## ZnWO4 in P2/c
r2SCAN results
volume: 11.0 Å³ per atom
lab value: volume = 11.03 Å³/atom (diffraction)

## tetragonal KCu4S3 in No. 123
r2SCAN+rVV10 results
volume: 16.9 Å³ per atom

## orthorhombic KLuBeS3 in No. 63
r2SCAN+rVV10 results
volume: 22.1 Å³ per atom

## orthorhombic BaTb2MgO5 in No. 62
r2SCAN results
volume: 14.0 Å³ per atom

## tetragonal NaTl2Sn in No. 139
r2SCAN results
volume: 27.6 Å³ per atom

## GeCl2 in P21/c
rev-vdW-DF2 results
volume: 27.7 Å³ per atom

## Rb4AuCl3 in P4/mmm
r2SCAN+rVV10 results
volume: 30.3 Å³ per atom

## monoclinic SbOBr (antimonyl bromide) in No. 4
r2SCAN+D4 results
volume: 22.4 Å³ per atom

## hexagonal Th3Pa2Sb4 in No. 193
r2SCAN+rVV10 results
volume: 27.7 Å³ per atom

## Ta4NiGe in I422
r2SCAN results
volume: 16.1 Å³ per atom

## rhombohedral InSb2Te in No. 166
r2SCAN+rVV10 results
volume: 29.0 Å³ per atom

## monoclinic ZrTeS2 in No. 11
r2SCAN+rVV10 results
volume: 23.3 Å³ per atom